Calculated properties

FePt5 (space group P4/mmm), ↑↑ spin arrangement / DFT (PBEsol) / lattice constant a: 2.735 Å / lattice constant c: 11.61 Å / density: 19.71 g/cm³ / mean distance to the nearest neighbour: 2.678 Å
Cd2Hg4Se3S3 (space group P1), (010) biaxial strain, ε = +1% / hybrid DFT (HSE06) / calculated smallest direct gap: 0.590 eV / energy relative to the unstrained cell: 1.380 meV/atom / mean in-plane stress, positive in tension: 0.935 GPa
Ti5Al11 (space group P4mm) / OFR2 / density of states within about 0.4 eV of the Fermi level: 0.459 states/eV per atom
Lu2Br5 (space group P21/m), +3% uniaxial strain along [010], other dimensions held / HSE06+D3(BJ) / energy relative to the unstrained cell: 5.565 meV/atom / uniaxial stress, positive in tension: 2.114 GPa
In5Ga3Se8 (space group P3m1) / DFT (LDA) (remark: doubtful: the gap is so narrow that the bands may be inverted) / hole mass (harmonic mean over directions): 0.281 m_e
GeSb2Se4, isolated sheet / LDA (VWN) (remark: doubtful: the gap is so narrow that the bands may be crossed or inverted) / calculated smallest direct gap: 0.401 eV
MnCuCoAl (space group F-43m) / hybrid DFT (HSE06) / elastic constant C44: 114.9 GPa / largest spin moment on one atom: 4.135 μB / Poisson's ratio (Hill average): 0.239 / longitudinal speed of sound in a polycrystal: 5.779 km/s / transverse speed of sound in a polycrystal: 3.385 km/s / elastic Debye temperature: 472.0 K
zincblende GaN / DFT (PBEsol) / Poisson's ratio (Hill average): 0.261 / Vickers hardness (empirical estimate): 16.14 GPa / longitudinal speed of sound in a polycrystal: 7.354 km/s / transverse speed of sound in a polycrystal: 4.181 km/s / elastic Debye temperature: 615.4 K; vs measured: Knoop hardness = 1830 kgf/mm², or 17.95 GPa (zincblende); GaN (P63mc): transverse speed of sound = 4.444 km/s (single crystal, average of measured single-crystal elastic constants); GaN (wurtzite, P63mc): Poisson's ratio = 0.23, longitudinal speed of sound = 8 km/s, Debye temperature = 636 K (0 K, from elastic constants, derived from measured elastic constants)
hexagonal close-packed Mg, (0001) biaxial strain, ε = +1% / DFT (r2SCAN) (remark: doubtful) / density of states within about 0.2 eV of the Fermi level: 0.345 states/eV per atom
Mg3La3Pt2Pd (space group P-62m), (0001) biaxial strain, ε = -0.5% / DFT (PBEsol) / volume: 22.8 Å³ per atom
ZrMnZn3Hg (space group R3m) / WC / density of states within about 0.2 eV of the Fermi level: 0.435 states/eV per atom / spin polarisation near the Fermi level: -39.28 % / largest spin moment on one atom: 2.448 μB
CsRbAgBi (space group P21/m) / DFT (PBEsol) / formation energy: -0.31 eV per atom
Sn3Ni2 (space group P-3m1) / DFT (r2SCAN) / density: 8.315 g/cm³ / mean distance to the nearest neighbour: 2.639 Å / lattice constant a: 4.268 Å / lattice constant c: 5.993 Å / mean distance from the Sn site to its first shell of neighbours: 2.926 Å
ScNi2Zn (space group P4/mmm), on the lattice of TiNi2Zn / DFT (r2SCAN) / mean distance to the nearest neighbour: 2.501 Å / mean distance from the Sc site to its 14 nearest neighbours: 2.746 Å
Ba3V2O8 (space group R-3m), +2% biaxial strain in the (0001) plane, other dimensions held / evGW@r2SCAN / calculated band gap: 7.19 eV; vs measured: unstrained Ba3V2O8 (rhombohedral, R-3m): optical gap = 4.0 eV (fundamental absorption boundary, optical absorption)
ScMnIr4 (space group F-43m), in the unit cell of ScMnNi4 / r2SCAN+rVV10 / density of states within about 0.2 eV of the Fermi level: 0.735 states/eV per atom / spin polarisation near the Fermi level: -2.00 % / largest spin moment on one atom: 3.920 μB